Crystal, Symmetry, Theory, Calculated electronic band gap [eV], expt.
Rb3SrCu2Cl9, #164, HSE06, 1.39, -
Y3Ga5ZrO14, P321, HSE06, 5.53, -
MnFeSe4, P2/m, HSE06, 0.00, -
NiPdIrO6, #163, HSE06, 0.88, -
C4H14Cl2N2Pd, #14, HSE06, 4.18, -
Na2BaAl4Si4O16, Iba2, HSE06, 6.65, -
Ni4SbAs, #74, r2SCAN, 0.00, -
Ca2NiAsO6, #11, HSE06, 1.13, -
Ba2SrMoO6, #12, HSE06, 3.53, -
sulvanite Cu3VS4, -, HSE06, 2.04, "band gap 1.55 eV (powder, optical spectroscopy)"
BaGaAlO4, #5, HSE06, 5.35, -
Hf3GeB, #63, r2SCAN, 0.00, -